Calculated properties

Compound, Symmetry, System, Method, Atomic volume [Å3/atom], experiment
hexagonal ReB2, P63/mmc, at 16 GPa, PET-MAD-S 1.6 (machine-learned potential), 9, ReB2 (P63/mmc) at ambient pressure: volume = 9.08 Å³/atom (diffraction)